r2SCAN gives MnFeO2(OH)2 in Fdd2 a V/N of 8 Å^3/atom.
r2SCAN+rVV10 predicts that AgIn5Te8 in P-42m has a V/N of 35 Å^3/atom.
r2SCAN+rVV10 predicts that (HCl)(AsCl4)(Cl2)Cl in P-1 has a V/N of 26 Å^3/atom.
r2SCAN+rVV10 gives MgPuO2(OH)4·2H2O in C2/m a V/N of 9 Å^3/atom.
r2SCAN+rVV10 gives CrSO4 in C2/c a V/N of 12 Å^3/atom.
r2SCAN+U+rVV10 gives LiTiCl3 in Fddd a V/N of 21 Å^3/atom.
r2SCAN+rVV10 gives Re(PO4)F in P-1 a V/N of 12 Å^3/atom.
PBE gives LiAlS2 (lithium aluminum disulfide) in P41212 a V/N of 21 Å^3/atom.
r2SCAN gives BePdF6 in R-3 a V/N of 10 Å^3/atom.
PBE gives TaWC in P3m1 a V/N of 13 Å^3/atom.
r2SCAN+rVV10 predicts that cadmium chromium sulfide thiospinel has a V/N of 19 Å^3/atom. In the lab, it shows a volume of 19.05 Å³/atom (diffraction).
PBE gives V4Mo3Cr2Sn in Cm a V/N of 14 Å^3/atom.
r2SCAN predicts that NaCa2YPb2 in P-4m2 has a V/N of 34 Å^3/atom.
r2SCAN gives NaB2F7 in P21 a V/N of 15 Å^3/atom.
r2SCAN+rVV10 gives Na6BiSb in P4/nmm a V/N of 26 Å^3/atom.
r2SCAN gives ScOsSi in Pnma a V/N of 16 Å^3/atom.